RbCd(SCN)3 in P21/c, no. 14 | HSE06 | average volume per atom 23.3 Å³ per atom [experiment: volume = 21.67 Å³/atom (diffraction)]
Ga2Si4O11 in P-1, no. 2 | r2SCAN+rVV10 | average volume per atom 13.4 Å³ per atom